r²SCAN predicts that half-Heusler HfCoSb [F-43m] has a high-frequency edge of the phonon DOS of 287 1/cm, a zone-center wavenumber ν_LO of the highest longitudinal mode of 287 1/cm, a centroid of the phonon DOS of 174 1/cm, a Debye characteristic temperature from the first moment of the phonon spectrum of 333 K, a largest frequency gap in the phonon band structure of 15 1/cm and a ZPVE of 32.3 meV per atom. Experimentally, it has a Debye temperature of 341 K (from elastic constants, from measured speeds of sound).
r2SCAN+rVV10 gives rhombohedral Sb4Se3 [R-3m] (remark: may be too low, without LO-TO splitting) a high-frequency edge of the phonon DOS of 199 1/cm.
r²SCAN gives 2-MnP4 [P-1] a high-frequency edge of the phonon DOS of 555 1/cm, a centroid of the phonon DOS of 343 1/cm, a Debye characteristic temperature from the first moment of the phonon spectrum of 657 K, a largest frequency gap in the phonon band structure of 15 1/cm, a ZPVE of 63.7 meV per atom and a mass-specific isochoric heat capacity at 298 K of 0.552 J/(g K).
r²SCAN predicts that tetragonal InCu2Tm2 [P4/mbm] has a high-frequency edge of the phonon DOS of 190 1/cm, a centroid of the phonon DOS of 111 1/cm, a Debye characteristic temperature from the first moment of the phonon spectrum of 213 K, a largest frequency gap in the phonon band structure of 27 1/cm, a ZPVE of 20.6 meV per atom and a mass-specific isochoric heat capacity at 298 K of 0.209 J/(g K).